DFT results

[PET-OMat-S (machine-learned potential)] Sn2Si3Ge5 (C2): volume = 24.7 Å³ per atom
[DFT (PBE)] Y2CaSe4 (Fd-3m): volume = 31.1 Å³ per atom
[DFT (PBE)] orthorhombic Cl3KNa2 (#71): lowest optical phonon at the zone centre (negative if imaginary) = 61.80 cm⁻¹
[WC] MnP-type NiSi (#62), +2.4% equibiaxial strain in (100): density of states within about 0.2 eV of the Fermi level = 0.310 states/eV per atom
[RPBE] rhombohedral Li2NbO6Ta (#148), P = 8 GPa: mean electron mass = 0.66 electron masses
[SevenNet-0 (machine-learned potential)] tetragonal Ba2O9PbZr3 (#123): elastic constant C44 = 67.27 GPa, Poisson's ratio (Hill average) = 0.281, longitudinal speed of sound in a polycrystal = 6.298 km/s, transverse speed of sound in a polycrystal = 3.476 km/s, elastic Debye temperature = 465.2 K
[LAK] rhombohedral Br3Cs2I3W (#160): calculated band gap = 0.00 eV
[DFT (PBE)] InAl3O6 (R-3): volume = 9.8 Å³ per atom
[DFT (PBEsol)] rutile NiF2 (P42/mnm), -1.6% biaxial strain in the (001) plane: calculated smallest direct gap = 1.187 eV [experimental value: unstrained NiF2 (P42/mnm): band gap 9.0 eV]
[DFT (PBEsol)] monoclinic Be5HgTe6 (#8): lowest optical phonon at the zone centre (negative if imaginary) = 47.12 cm⁻¹, mean electronic relative permittivity = 8.562, long-wavelength refractive index (mean over directions) = 2.926
[rSCAN] ZrVTa2Ti2C6 (P3m1): density of states within about 0.4 eV of the Fermi level = 0.291 states/eV per atom
[DFT (PBEsol)] cubic Al3InP4 (#215), -0.5% equibiaxial strain in (001): density = 3.091 g/cm³, mean distance to the nearest neighbour = 2.391 Å, shortest distance from Al to its first shell of neighbours = 2.374 Å, longest distance from Al to its first shell of neighbours = 2.374 Å, strain normal to the (001) plane = 0.528 %
[PBE+D3(BJ)] hexagonal AlB2GaN4 (#187), P = 4 GPa: calculated smallest direct gap = 2.654 eV
[DFT-LDA] rhombohedral Ga2In3Sb5 (#160), -1% equibiaxial strain in (0001): volume = 30.9 Å³ per atom
[r2SCAN meta-GGA] monoclinic Nb2O8TiW (#8), uniaxially strained by -1.5% along [001]: volume = 12.6 Å³ per atom
[DFT (PBE)] orthorhombic PtSi (Pnma), +2% uniaxial strain along [100]: lattice constant a = 5.773 Å, lattice constant b = 3.593 Å, lattice constant c = 5.974 Å, density = 11.96 g/cm³, mean distance to the nearest neighbour = 2.447 Å, shortest distance from Si to its first shell of neighbours = 2.447 Å [experimental value: PtSi (Pnma): a = 5.61, b = 3.6, c = 5.95 Å (powder, X-ray diffraction, on the paper's own axes); unstrained PtSi (MnP type, Pnma): density 12.394 g/cm³ (X-ray density)]
[PET-OMat-S (machine-learned potential)] Sr2RuBiO6 (Fm-3m) (remark: not the ground state): elastic constant C11 = 272.0 GPa, elastic constant C12 = 57.68 GPa, elastic constant C44 = -72.39 GPa
[r2SCAN meta-GGA] monoclinic AlB2InN4 (#6): hole mass (harmonic mean over directions) = 0.636 m_e
[GFN1-xTB (tight binding)] tetragonal Pb5SSe4 (#139): shear modulus (Hill average) = 47.26 GPa, Young's modulus (Hill average) = 122.4 GPa, elastic constant C11 = 163.2 GPa, elastic constant C12 = 126.8 GPa, elastic constant C13 = 4.46 GPa, elastic constant C33 = 296.3 GPa
[DFT (PBE)] orthorhombic MgS4Zn3 (#25), +3% equibiaxial strain in (001): hole mass (harmonic mean over directions) = 0.458 m_e, energy relative to the unstrained cell = 8.270 meV/atom, mean in-plane stress, positive in tension = 2.103 GPa
[MACE-MPA-0 (machine-learned potential)] Pt8GeSi7 (Cm): bulk modulus = 187 GPa
[r2SCAN meta-GGA] monoclinic HfO8Si2Zr (#3): density = 6.311 g/cm³, mean distance to the nearest neighbour = 1.811 Å, lattice constant a = 4.477 Å, lattice constant b = 5.400 Å, lattice constant c = 4.939 Å, β of the conventional cell = 90.53 °
[r2SCAN meta-GGA] monoclinic O8SiSn3 (#12), -1% equibiaxial strain in (001): mean electron mass = 0.26 electron masses
[DFT (PBEsol)] Hf3ZrO8 (I-42m): mean electron mass = 0.83 electron masses
[DFT (PBEsol)] SnGeO4 (P321), at 0.5 GPa: calculated band gap = 2.26 eV
[r²SCAN+SOC] ZnTiAg2 (Fm-3m): density of states within about 0.2 eV of the Fermi level = 0.469 states/eV per atom, mean Fermi velocity = 4.361 10⁵ m/s
[AM05] orthorhombic Si4TiV (#38): density of states within about 0.2 eV of the Fermi level = 0.513 states/eV per atom
[DFT (PBE)] Co2In2Al (Cmce): calculated gap between filled and empty bands at the mesh's k-points, which can be wider than the band gap (0 if under 0.1 eV) = 0.00 eV
[r2SCAN meta-GGA] cubic BaMn3O12Sn4 (#204): largest spin moment on one atom = 4.550 μB
[DFT (PBEsol)] tetragonal HfMn2O9Sr3 (#123) (remark: not the ground state): energy of formation = -2.70 eV per atom
[DFT (PBEsol)] monoclinic GeO4Si (#14), uniaxially strained by +1.5% along [001]: mean electron mass = 0.35 electron masses
[DFT (PBE)] monoclinic Ag2O2Zn (#14): shortest distance from O to its first shell of neighbours = 1.955 Å, longest distance from O to its first shell of neighbours = 2.249 Å